Computed values

- rhombohedral InRhF$_6$ (R-3, #148): HSE06 computed width of the largest electronic gap close to E$_F$ 4.004 eV, computed gap between the highest occupied and lowest unoccupied levels 4.004 eV
- tetragonal AgGaTe$_2$ (I-42d, #122), Fe replacing Ag, 1 out of 8: r2SCANh computed width of the largest electronic gap close to E$_F$ 0.753 eV, computed gap between the highest occupied and lowest unoccupied levels 0.753 eV, total magnetic moment per cell 3 μ_B, largest on-site spin moment 2.951 μ_B [expt.: undoped AgGaTe2 (chalcopyrite, I-42d): band gap 1.32 eV (300 K)]
- rhombohedral Rb$_2$FeSe$_2$O$_6$ (R-3m, #166): vdW-DF-cx computed width of the largest electronic gap close to E$_F$ 1.099 eV, computed gap between the highest occupied and lowest unoccupied levels 0.115 eV
- AgCl (R3m), Br substituting for Cl (site 2 of 3), 1 in 12: DSH computed width of the largest electronic gap close to E$_F$ 4.300 eV, computed gap between the highest occupied and lowest unoccupied levels 4.300 eV [expt.: undoped AgCl (rock-salt, Fm-3m): band gap 3.2 eV (300 K, indirect)]
- GaAlAsSb (P3m1), neutral As-on-Sb antisite, 36-atom cell: PBEsol0 (remark: doubtful: the run may have ended in a false, metastable or unconverged electronic or spin state) computed width of the largest electronic gap close to E$_F$ 0.772 eV, computed gap between the highest occupied and lowest unoccupied levels 0.772 eV
- HgTe (P3221): LDA computed width of the largest electronic gap close to E$_F$ 0.763 eV, computed gap between the highest occupied and lowest unoccupied levels 0.763 eV [expt.: HgTe (zincblende, F-43m): band gap 0.0 eV (298 K, zero-gap, direct)]
- Sc2In3Ga3N8 (P3m1), Si substituting for Ga (site 1 of 3), 1 in 12: PBEsol computed width of the largest electronic gap close to E$_F$ 0.620 eV, computed gap between the highest occupied and lowest unoccupied levels 0.000 eV
- Cs2ThBr5I (I4mm, #107), Ba-on-Cs substitution (Ba_Cs), on 1 of 8 sublattice sites: HSE06 computed width of the largest electronic gap close to E$_F$ 4.078 eV, computed gap between the highest occupied and lowest unoccupied levels 0.537 eV, total magnetic moment per cell 1 μ_B, largest on-site spin moment 0.171 μ_B
- SrZnB2O5 (C2), neutral Ar interstitial, 27-atom cell: DD-r2SCANH computed width of the largest electronic gap close to E$_F$ 7.300 eV, computed gap between the highest occupied and lowest unoccupied levels 7.300 eV
- orthorhombic Mg$_7$BeC$_{16}$ (Immm, #71), intermediate pair: PBEsol computed width of the largest electronic gap close to E$_F$ 2.311 eV, computed gap between the highest occupied and lowest unoccupied levels 2.311 eV
- monoclinic Ga$_3$As$_2$Sb (P2$_1$, #4): r²SCAN computed width of the largest electronic gap close to E$_F$ 0.434 eV, computed gap between the highest occupied and lowest unoccupied levels 0.434 eV
- monoclinic AcHO$_2$ (P2$_1$, #4), Lu replacing Ac, 1 out of 8: HISS computed width of the largest electronic gap close to E$_F$ 5.675 eV, computed gap between the highest occupied and lowest unoccupied levels 5.675 eV
- ZnBiInS4 (Imma), neutral S vacancy (next to 1 Bi, 2 In and 1 Zn), 28-atom cell: RS-DDH computed width of the largest electronic gap close to E$_F$ 1.816 eV, computed gap between the highest occupied and lowest unoccupied levels 1.816 eV
- trigonal MgCdZn$_4$O$_6$ (P3, #143), neutral missing O atom (next to 1 Cd, 1 Mg and 2 Zn), cell size N$_{atoms}$ = 36: GW (G0W0 from r2SCAN) computed width of the largest electronic gap close to E$_F$ 2.952 eV, computed gap between the highest occupied and lowest unoccupied levels 2.952 eV
- CrPO5 (Cc), neutral P-on-Cr antisite, 28-atom cell: HSE06 computed width of the largest electronic gap close to E$_F$ 3.155 eV, computed gap between the highest occupied and lowest unoccupied levels 3.155 eV, total magnetic moment per cell 3 μ_B, largest on-site spin moment 0.931 μ_B
- monoclinic KTaO$_3$ (C2/m, #12), Zr replacing Ta, 1 out of 6: SOGGA11-X (remark: doubtful) computed width of the largest electronic gap close to E$_F$ 4.942 eV [expt.: undoped KTaO3 (Pm-3m): band gap 3.6 eV (powder, diffuse reflectance absorption spectroscopy)]
- hexagonal Ba$_3$AlN$_3$ (P6$_3$/m, #176), neutral missing Al atom, cell size N$_{atoms}$ = 42: HSE06 computed width of the largest electronic gap close to E$_F$ 1.128 eV, computed gap between the highest occupied and lowest unoccupied levels 1.128 eV, total magnetic moment per cell 3 μ_B, largest on-site spin moment 0.831 μ_B
- Pb4Se3Te (P4/mmm), Bi substituting for Te, 1 in 4: HSE12 computed width of the largest electronic gap close to E$_F$ 0.242 eV, computed gap between the highest occupied and lowest unoccupied levels 0.000 eV
- tetragonal KNbO$_3$ (P4mm, #99): HSE06 computed width of the largest electronic gap close to E$_F$ 2.901 eV, computed gap between the highest occupied and lowest unoccupied levels 2.901 eV
- CaCuPtO4 (Imma), neutral Cu vacancy, 28-atom cell: LDA+U (remark: doubtful) computed width of the largest electronic gap close to E$_F$ 0.356 eV
- Sr2SnO4 (Cmce), Na substituting for Sr, 1 in 8: HSE06 computed width of the largest electronic gap close to E$_F$ 3.688 eV, computed gap between the highest occupied and lowest unoccupied levels 0.655 eV, total magnetic moment per cell 1 μ_B, largest on-site spin moment 0.574 μ_B [expt.: undoped Sr2SnO4 (Cmce): optical gap 4.6 eV (roughly, at an unstated temperature, by optical absorption)]
- orthorhombic Fr$_4$AuCl$_3$ (Cmmm, #65), neutral missing Au atom, cell size N$_{atoms}$ = 32: HSE06 computed width of the largest electronic gap close to E$_F$ 2.916 eV, computed gap between the highest occupied and lowest unoccupied levels 0.485 eV, total magnetic moment per cell 1 μ_B, largest on-site spin moment 0.022 μ_B
- TiVCl6 (C2/m): rVV10 (remark: doubtful) computed width of the largest electronic gap close to E$_F$ 0.366 eV
- H3CuZnO3Cl (P21/m), neutral H vacancy (site 1 of 2), 36-atom cell: HSE06 (remark: doubtful) computed width of the largest electronic gap close to E$_F$ 1.540 eV
- HfZrS$_2$Se$_2$, Bi replacing Se (site 1 of 4) in a sheet, 1 out of 12: SOGGA computed width of the largest electronic gap close to E$_F$ 0.342 eV, computed gap between the highest occupied and lowest unoccupied levels 0.000 eV
- Cs2PdSb2 (C2/c): HSE03+SOC computed width of the largest electronic gap close to E$_F$ 1.116 eV, computed gap between the highest occupied and lowest unoccupied levels 1.116 eV
- monoclinic Ga$_2$Al$_2$P$_3$As (Pm, #6), neutral missing As atom, cell size N$_{atoms}$ = 32: PBEsol (remark: doubtful: the moment doesn't fit the electron count, so bands are partly filled on this k-mesh) computed width of the largest electronic gap close to E$_F$ 0.462 eV, computed gap between the highest occupied and lowest unoccupied levels 0.000 eV
- In2Ga4AlSb7 (Imm2): CAM-B3LYP computed width of the largest electronic gap close to E$_F$ 2.735 eV, computed gap between the highest occupied and lowest unoccupied levels 2.735 eV
- SnS2 (I41/amd), C substituting for S, 1 in 16: DD-RSH-CAM computed width of the largest electronic gap close to E$_F$ 1.730 eV, computed gap between the highest occupied and lowest unoccupied levels 1.730 eV [expt.: undoped SnS2 (berndtite, P-3m1): band gap 2.1 eV]
- orthorhombic Ag$_3$PS$_4$ (Pmn2$_1$, #31), Ge replacing S (site 2 of 3), 1 out of 16: r²SCAN computed width of the largest electronic gap close to E$_F$ 1.010 eV, computed gap between the highest occupied and lowest unoccupied levels 1.010 eV [expt.: undoped Ag3PS4 (Pmn21): band gap 2.43 eV (powder, diffuse reflectance)]
- rhombohedral RbSbTe$_2$ (R-3m, #166), Br replacing Te, 1 out of 14: HSE06 computed width of the largest electronic gap close to E$_F$ 1.047 eV, computed gap between the highest occupied and lowest unoccupied levels 0.000 eV
- orthorhombic In$_2$GaAl$_3$Sb$_6$ (Pmm2, #25), Sn replacing Al (site 1 of 2), 1 out of 6: HSE06 computed width of the largest electronic gap close to E$_F$ 0.297 eV, computed gap between the highest occupied and lowest unoccupied levels 0.000 eV